DFT results

Crystal, Space group, System, Functional, Remark, Result, observed
platinum digermanide (PtGe2), #225, -, PBEsol, doubtful: two programs disagree under PBEsol, total EPC strength λ 0.705, -
smithsonite (zinc(II) carbonate), -, at 6 GPa, LDA, -, V/N 8.7 A^3/atom, ZnCO3 (R-3c) at ambient pressure: volume = 9.39 Å³/atom (diffraction)
AgCu2Al3, #164, -, PBEsol, -, V/N 14.0 A^3/atom, -
RbBeCl3, #36, [001] axis strained uniaxially by +1.6%, PBEsol, -, εs 5.8, -